Simulation summary

compound  space group  system  method  remark  result  experiment
cubic Co3O4  -  -  PBE+D3  D3 may have made this false; the highest polar mode's  ωTO(Γ) 601 cm^-1  -
Na3Sn2ClF6  R-3c, rhombohedral  -  BEEF-vdW  -  atomic volume 18.9 Å3/atom  -
alpha-SbO2  -  -  MS2  -  formation energy from the elements -1.40 eV/atom  formation enthalpy -907.5 kJ/mol for Sb2O4, or -1.568 eV/atom (cervantite, 298.15 K)
Li2CdGeS4  Pmn2_1, orthorhombic  -  vdW-DF2  -  unit-cell edge length a 8.010 Å; unit-cell edge length b 6.934 Å; lattice parameter c 6.563 Å  a = 7.737, b = 6.85, c = 6.369 Å (296 K, diffraction, on the paper's own axes)
RuGa2  Fddd, orthorhombic  -  r²SCAN0  -  formation energy from the elements -0.63 eV/atom  formation enthalpy -123 kJ/mol (give or take 0.017, by direct synthesis calorimetry)
NaLuS2  R-3m, rhombohedral  -  revPBE  -  unit-cell edge length a 3.942 Å; lattice parameter c 20.336 Å  a = 3.885, c = 19.87 Å (α-NaFeO2 type, X-ray diffraction)
NaInTe2  I4/mcm  -  HSEsol  -  calculated Eg (direct) 1.54 eV  -
Cs2PdSe8  I4_1/acd, tetragonal  -  B3LYP  -  calculated Eg (direct) 2.53 eV  -
InVO4  Cmcm  -  RPBE  -  G_iso 38.9 GPa; E_iso 99.4 GPa; orientation-averaged Poisson's ratio 0.276; single-crystal elastic constant C11 179 GPa; single-crystal elastic constant C12 56.9 GPa; single-crystal elastic constant C13 57.7 GPa  -
NaCl-type KH  -  single point on the r2SCAN geometry  RPA  -  formation energy from the elements -0.30 eV/atom  formation enthalpy -57.82 kJ/mol (B1, 298 K)
galena (PbS)  Fm-3m, cubic  -  r²SCANh  without LO-TO splitting  highest optical phonon frequency at Γ 32 cm^-1  highest zone-centre phonon 65.04 cm⁻¹ (300 K, zone-centre TO phonon)
β-FeSO4  -  -  vdW-DF2  -  unit-cell edge length a 8.899 Å; unit-cell edge length b 6.981 Å; lattice parameter c 4.900 Å  a = 8.704, b = 6.801, c = 4.787 Å (293 K, diffraction, on the paper's own axes)